Cs2LiWF6 (Fm-3m) by DFT (PBEsol) → calculated band gap 0.00 eV
Ca2IrCdC (P4/mmm), on the lattice of Ca2IrAgC by HSE06 hybrid DFT → calculated band gap 0.00 eV
Mo3S3Se2Te (Cm), +1.5% biaxial strain in the (001) plane, other dimensions held by SCAN0 → calculated band gap 1.88 eV
SnSi2 (I4_1/amd), biaxial ε_∥ = +1.6%, (110) plane by HSE06 hybrid DFT → calculated band gap 0.57 eV
InCdF3 (Pm-3m), in the InZnF3 lattice by AM05 → calculated band gap 2.90 eV
TaFeRh2 (P4/mmm) by HISS (remark: doubtful: it relaxed to a cell whose proportions differ from the given one's by over 8%) → calculated band gap 0.00 eV
BaSr3O8 (Immm) by HSE06 hybrid DFT → calculated band gap 4.45 eV
orthorhombic ZrMo2O8, -1% uniaxial deformation along [001] by HSE06 hybrid DFT → calculated band gap 4.64 eV
BaSe3 (P-42_1m), in the BaTe3 lattice by PBEsol+D3 → calculated band gap 0.78 eV; vs experiment: unstrained BaSe3 (P-421m): band gap = 1.6 eV (powder, optical absorption edge)
CdHg2ZnTeS3 (Amm2) by PBEsol+U → calculated band gap 0.00 eV
LuBiO4 (C2/c) by r2SCAN+D3(BJ)-ATM → calculated band gap 1.01 eV
Hf3STe3Se2 (P1) by HISS (remark: doubtful) → calculated band gap 0.80 eV
Nb3Te2 (I4/mmm) by PBEsol+DMFT → calculated band gap 0.00 eV
Cd5OS4 (I-4m2) by RS-DDH → calculated band gap 1.88 eV
Ga2Se2Te (I4_1md) by r2SCAN-L → calculated band gap 1.94 eV
InGaAlP3 (Pmm2) by r2SCAN meta-GGA → calculated band gap 1.84 eV
AuGaSTe (I2_12_12_1), in the AgGaSTe lattice by HSE06 hybrid DFT → calculated band gap 0.62 eV
HgAlSI (P3m1) by DFT (PBEsol) → calculated band gap 0.59 eV
YTlSnI6 (P312), on the lattice of YTlGeI6 by evGW0@r2SCAN → calculated band gap 3.91 eV
Ga4AlP3As2 (R3m), on the lattice of In4AlP3As2 by HSE06 hybrid DFT → calculated band gap 0.67 eV
Ag4Cd2Si2SeS7 (Pm) by sX-LDA → calculated band gap 1.65 eV
LiYF4 (P4/mmm) by GW (G₀W₀@r2SCAN) → calculated band gap 11.09 eV; vs experiment: LiYF4 (scheelite, I41/a): band gap = 10.0 eV
NaSr2AcTe2Se2 (P2/m), +2% uniaxial deformation along [010] by HSE06 hybrid DFT → calculated band gap 2.07 eV
NaInCl4 (I-4) by HSE06 hybrid DFT (remark: doubtful: it relaxed to a cell whose proportions differ from the given one's by over 8%) → calculated band gap 5.48 eV